Zn2Sn2As3N (C2, no. 5) / r²SCAN / bulk modulus B_0 75 GPa
Mg3Ni3MnO8(10-1) (C2/m, no. 12) / r2SCAN+U / surface energy σ 2.28 J m⁻²
CuMnCl3 (C2/c) / r2SCAN+U / magnetic moment 0.00 Bohr magnetons per atom
Sc2Au (Pnma), (100) surface / r²SCAN / surface energy σ 1.47 J m⁻²
Sc2TeS2 (Immm, no. 71) / r²SCAN / bulk modulus B_0 55 GPa
Al2SiSe(102) (I-42d, no. 122) / r2SCAN+rVV10 / surface energy σ 0.95 J m⁻²
SeS7 (P1, no. 1) / r2SCAN+rVV10 / ΔH_f 0.02 eV/atom
NbV2O6 (P42/mnm, no. 136) / r²SCAN (remark: not an altermagnet) / maximum spin polarization of the current over all directions 0.00 % / max. AM spin splitting 0.00 eV / mean altermagnetic band splitting 0.000 eV
FeCu3Al6 (P3m1, no. 156) / r²SCAN / mean atomic volume 14.3 Å³ per atom
Na3LaO3 (P-31m, no. 162) / r²SCAN / mean atomic volume 15.7 Å³ per atom
LiWRu2 (Fm-3m, no. 225) / r²SCAN / theoretical density 12.07 g/cm³ / signed distance to the hull of all other phases (positive above) -22 meV atom⁻¹ / cohesive energy E_c 5.59 eV/atom / total DOS at the Fermi energy 0.67 per eV per atom
BaCa2P2 (P-3m1, no. 164) / AFQMC on cohesion (against r2SCAN+rVV10) / AFQMC correction to the cohesive energy -0.33 eV/atom
zinc-blende GaN / the RPA on formation and cohesion (on r2SCAN's orbitals) / cohesive energy E_coh from ACFDT-RPA 4.38 eV/atom / RPA-calculated E_form -0.63 eV/atom; vs lab value: GaN (P63mc): cohesive energy = 206 kcal/mol (four-coordinate structure), formation enthalpy = -37.7 kcal/mol (standard heat of formation extracted from N2 equilibrium pressure curve, equilibrium N2 pressure)
ZrVF6 (Fm-3m) / r²SCAN / ΔH_f -3.69 eV/atom
ZnNi3B4O10 (P1, no. 1) / r2SCAN+U / mean atomic volume 9.4 Å³ per atom
Ag2GaBSe4 (I-4, no. 82) / r²SCAN / mean atomic volume 22.0 Å³ per atom
Cr6O11 (P-1, no. 2) / r2SCANh / magnetic moment 0.82 Bohr magnetons per atom
Ba2Sc2O5 (Ima2, no. 46) / diffusion Monte Carlo on cohesion (with LDA's fixed nodes) / DMC cohesive energy 6.11 eV/atom
NH4AlF4 (P42/mbc, no. 135) / r2SCAN+rVV10 / magnetic moment 0.00 Bohr magnetons per atom
RbLiO(001) (Pnma, no. 62) / r²SCAN / VBM depth below vacuum 2.01 eV
HfP2S6 (Fdd2) / r²SCAN / ΔH_f -0.80 eV/atom
NaSbTeO6 (Imma) / HSE / calculated lowest direct bandgap 3.06 eV
HfTa3Ga2 (Fmm2), (010) surface / r²SCAN / surface energy σ 2.92 J m⁻²
zinc-blende AlAs(110) (F-43m, no. 216) / r²SCAN / surface energy σ 0.86 J m⁻²
Ba3MoO6 (P21/c, no. 14) / r²SCAN / magnetic moment 0.00 Bohr magnetons per atom
Co4Al (I4/m, no. 87) / PBEsol+DMFT at 600 K with a fixed double counting, paramagnetic / paramagnetic DMFT band gap 0.0 eV / DFT+DMFT mass enhancement factor 2.00 / Sommerfeld constant per formula unit calculated within DMFT 51.3 mJ/(mol K²) / max. local √⟨m_z²⟩ (DMFT) 1.54 μ_B / largest dynamically screened local magnetic moment along a single axis in the paramagnetic phase (DMFT) 0.61 μ_B
CrCoIr2 (Pmmn) / GGA-PBEsol / magnetic moment 0.00 Bohr magnetons per atom
Ba2Ru3O10 (C2/m, no. 12) / r²SCAN / maximum local magnetic moment 1.12 μ_B / μ_0M_s 0.00 T / absolute spin polarisation at the Fermi level 0.00 %
PaPt2Al (P63/mmc) / r²SCAN / ΔH_f -1.11 eV/atom
rhombohedral Al4C3 / HSE / calculated bandgap energy 2.15 eV; vs lab value: band gap = 3.0 eV (approximate value)
blödite (Na2Mg(SO4)2·4H2O) / r2SCAN+rVV10 / bulk modulus B_0 42 GPa; vs lab value: bulk modulus = 36 GPa (by x-ray diffraction under pressure, on a single crystal)
W2Al (P42/mnm, no. 136) / r²SCAN / mean atomic volume 15.2 Å³ per atom